First-principles data

Compound & Symmetry & Case & Theory & Remark & Result & expt. \\
\hline
HgReF6 & R-3 & - & PBEsol & - & lattice constant a 5.637 Å; density 5.505 g/cm³; mean distance to the nearest neighbour 2.026 Å & - \\
C$_{20}$H$_{16}$Br$_2$ & P$\bar{1}$ & - & HSE06+D3 & - & lattice constant a 4.423 Å; lattice constant b 7.515 Å; lattice constant c 12.50 Å; density 1.707 g/cm³; mean distance to the nearest neighbour 1.180 Å; shortest distance from H to its first shell of neighbours 1.082 Å & - \\
TaAs2 & C2/m & +2% biaxial strain in the (001) plane & r²SCAN & - & lattice constant a 9.555 Å; lattice constant b 3.490 Å; lattice constant c 7.794 Å; density 9.836 g/cm³; mean distance to the nearest neighbour 2.626 Å; shortest distance from Ta to its first shell of neighbours 2.675 Å & TaAs2 (monoclinic NbAs2-type, C2/m): a = 9.338, b = 3.385, c = 7.757 Å (single crystal, 300 K, single-crystal X-ray diffraction, on the paper's own axes); unstrained TaAs2 (NbAs2 type, C2/m): density = 10.34 g/cm³ (X-ray density, X-ray diffraction) \\
CoLa$_5$Sn & P4/mmm & -2.4% biaxial strain in the (001) plane & r²SCAN & - & lattice constant a 4.882 Å; lattice constant c 8.505 Å; density 7.144 g/cm³; mean distance to the nearest neighbour 3.084 Å; shortest distance from Co to its first shell of neighbours 2.936 Å; longest distance from Co to its first shell of neighbours 2.936 Å & - \\
Fr2CuF5 & P4/mmm & - & r²SCAN & - & lattice constant a 6.668 Å; lattice constant c 4.030 Å; density 5.604 g/cm³; mean distance to the nearest neighbour 2.210 Å & - \\
ordered Ba$_{0.5}$Sr$_{1.5}$Cd$_2$Bi$_2$S & Amm2 & at 6 GPa & r²SCAN & - & lattice constant a 6.947 Å; lattice constant b 6.948 Å; lattice constant c 16.64 Å; density 7.237 g/cm³; mean distance to the nearest neighbour 2.794 Å; shortest distance from Sr to its first shell of neighbours 2.768 Å & - \\
ZrTiIr4Cu2 & P4/mmm & at 4 GPa & r²SCAN & - & lattice constant a 3.948 Å; lattice constant c 14.57 Å; density 15.14 g/cm³; mean distance to the nearest neighbour 2.666 Å; shortest distance from Cu to its first shell of neighbours 2.631 Å; longest distance from Cu to its first shell of neighbours 2.792 Å & - \\
CaO$_6$Sr$_5$ & C2/m & - & HSE06 & - & lattice constant a 6.257 Å; lattice constant b 10.84 Å; lattice constant c 6.254 Å; density 4.768 g/cm³; mean distance to the nearest neighbour 2.514 Å; β of the conventional cell 109.5 ° & - \\
MoNi$_2$Ru$_2$Si$_6$Ta & Cm & - & r²SCAN & - & lattice constant a 13.60 Å; lattice constant b 3.916 Å; lattice constant c 6.788 Å; density 7.125 g/cm³; mean distance to the nearest neighbour 2.409 Å; β of the conventional cell 99.50 ° & - \\
Nb$_6$PbS$_{16}$ & Amm2 & at 4 GPa & r²SCAN & - & lattice constant a 4.628 Å; lattice constant b 12.55 Å; lattice constant c 17.01 Å; density 4.294 g/cm³; mean distance to the nearest neighbour 2.378 Å; shortest distance from Pb to its first shell of neighbours 2.986 Å & - \\
Te₂O₂SeS & Pm & -1% biaxial strain parallel to (001) & HSE06+D3 & - & lattice constant a 4.371 Å; lattice constant b 3.556 Å; lattice constant c 7.850 Å; density 5.462 g/cm³; mean distance to the nearest neighbour 2.121 Å; shortest distance from S to its first shell of neighbours 2.480 Å & - \\
IrMo$_3$Ta$_4$ & Pmmm & +0.8% biaxial strain in the (001) plane & r²SCAN & - & lattice constant a 3.252 Å; lattice constant b 4.563 Å; lattice constant c 8.960 Å; density 15.04 g/cm³; mean distance to the nearest neighbour 2.756 Å; shortest distance from Ta to its first shell of neighbours 2.730 Å & - \\
AgGaTe2 & Amm2 & -2.4% uniaxial strain along [010] & r²SCAN & - & lattice constant a 8.971 Å; lattice constant b 8.621 Å; lattice constant c 12.80 Å; density 5.807 g/cm³; mean distance to the nearest neighbour 2.658 Å; shortest distance from Ga to its first shell of neighbours 2.605 Å & unstrained AgGaTe2 (chalcopyrite, I-42d): density = 6.08 g/cm³ (298 K) \\
Ga2Al3P5 & Cm & +0.75% uniaxial strain along [100] & r²SCAN & - & lattice constant a 12.91 Å; lattice constant b 3.863 Å; lattice constant c 9.468 Å; density 3.043 g/cm³; mean distance to the nearest neighbour 2.367 Å; shortest distance from Al to its first shell of neighbours 2.365 Å & - \\
ZrRuFeGe & F-43m & - & r²SCAN & - & lattice constant a 6.129 Å; density 9.255 g/cm³; mean distance to the nearest neighbour 2.654 Å & - \\
CHf$_2$N$_3$Zr$_2$ & P3m1 & - & r²SCAN & - & lattice constant a 3.184 Å; lattice constant c 10.98 Å; density 10.23 g/cm³; mean distance to the nearest neighbour 2.271 Å; shortest distance from Zr to its first shell of neighbours 2.275 Å; longest distance from Zr to its first shell of neighbours 2.348 Å & - \\
FeNb$_3$Ru$_2$Ti$_6$ & Cmmm & -3% uniaxial strain along [100] & r²SCAN & - & lattice constant a 4.177 Å; lattice constant b 13.14 Å; lattice constant c 6.845 Å; density 7.284 g/cm³; mean distance to the nearest neighbour 2.638 Å; shortest distance from Ru to its first shell of neighbours 2.579 Å & - \\
Bi$_2$CaIn$_2$ & P6$_3$/mmc & - & r²SCAN & - & lattice constant a 4.606 Å; lattice constant c 18.71 Å; density 6.641 g/cm³; mean distance to the nearest neighbour 2.973 Å & - \\
CdCoF5 & Immm & no spin & HSE06 & doubtful: two programs disagree under PBEsol & lattice constant a 3.706 Å & - \\
CsTlSnF6 & P312 & - & HSE06 & - & lattice constant a 6.628 Å; lattice constant c 5.726 Å; density 4.345 g/cm³; mean distance to the nearest neighbour 2.194 Å & - \\
Al$_2$CuMo & P4/mmm & - & r²SCAN & - & lattice constant a 3.983 Å; lattice constant c 3.506 Å; density 6.373 g/cm³; mean distance to the nearest neighbour 2.653 Å; shortest distance from Mo to its first shell of neighbours 2.653 Å; longest distance from Mo to its first shell of neighbours 2.817 Å & - \\
ordered Al$_{0.5}$Ga$_{0.5}$N & P3m1 & +1.2% uniaxial strain along [0001] & PBEsol & - & lattice constant a 3.139 Å; lattice constant c 5.157 Å; density 4.706 g/cm³; mean distance to the nearest neighbour 1.915 Å; shortest distance from N to its first shell of neighbours 1.907 Å; longest distance from N to its first shell of neighbours 1.972 Å & - \\
Fe$_3$Pd$_4$RuSc$_8$ & I4/mmm & - & r²SCAN & - & lattice constant a 6.429 Å; lattice constant c 12.80 Å; density 6.617 g/cm³; mean distance to the nearest neighbour 2.741 Å; shortest distance from Pd to its first shell of neighbours 2.829 Å; longest distance from Pd to its first shell of neighbours 3.214 Å & - \\
LiFeBr2I2 & C2 & -1.5% biaxial strain in the (001) plane & HSE06 & - & lattice constant a 8.994 Å; lattice constant b 11.04 Å; lattice constant c 6.394 Å; density 3.412 g/cm³; mean distance to the nearest neighbour 2.453 Å; shortest distance from I to its first shell of neighbours 2.549 Å & - \\
F$_3$Mn & Pm$\bar{3}$m & no spin & PBEsol & - & lattice constant a 3.717 Å; density 3.619 g/cm³; mean distance to the nearest neighbour 1.859 Å & F3Mn (triclinic, distorted rhombohedral, P-1): density = 3.66 g/cm³ (powder, X-ray diffraction) \\
FePd & Pm$\bar{3}$m & - & PBEsol & not the ground state & lattice constant a 3.002 Å; density 9.958 g/cm³; mean distance to the nearest neighbour 2.600 Å; shortest distance from Pd to another atom 2.600 Å & - \\
Fe$_5$Ni$_6$Pd & Cmmm & -3% uniaxial strain along [100] & PBEsol & - & lattice constant a 3.426 Å; lattice constant b 10.80 Å; lattice constant c 7.174 Å; density 9.226 g/cm³; mean distance to the nearest neighbour 2.451 Å; shortest distance from Ni to its first shell of neighbours 2.422 Å & - \\
AgO$_3$Ta & C2/m & at 1.5 GPa & r²SCAN & - & lattice constant a 10.28 Å; lattice constant b 3.792 Å; lattice constant c 6.863 Å; density 8.535 g/cm³; mean distance to the nearest neighbour 1.979 Å; shortest distance from Ta to its first shell of neighbours 1.830 Å & AgO3Ta (perovskite type) at ambient pressure: density = 9.244 g/cm³ (X-ray cell volume) \\
KOTl & C2/m & +1.6% uniaxial strain along [100] & HSE06 & - & lattice constant a 13.27 Å; lattice constant b 3.633 Å; lattice constant c 6.320 Å; density 5.933 g/cm³; mean distance to the nearest neighbour 2.454 Å; shortest distance from O to its first shell of neighbours 2.333 Å & KOTl (C2/m): a = 12.87, b = 3.621, c = 6.286 Å (structure determination, on the paper's own axes) \\
MgPd$_2$Zr & Cmmm & - & r²SCAN & - & lattice constant a 6.669 Å; density 7.897 g/cm³; mean distance to the nearest neighbour 2.812 Å & - \\
PdSn$_3$ & Pmmn & +0.5% biaxial strain in the (001) plane & r²SCAN & - & lattice constant a 3.542 Å; lattice constant b 6.042 Å; lattice constant c 8.786 Å; density 8.169 g/cm³; mean distance to the nearest neighbour 2.781 Å; shortest distance from Pd to its first shell of neighbours 2.758 Å & - \\
Mo$_2$Nb$_3$W$_3$ & Cmm2 & - & r²SCAN & - & lattice constant a 3.199 Å; lattice constant b 4.536 Å; lattice constant c 18.21 Å; density 12.85 g/cm³; mean distance to the nearest neighbour 2.748 Å; shortest distance from Nb to its first shell of neighbours 2.775 Å & - \\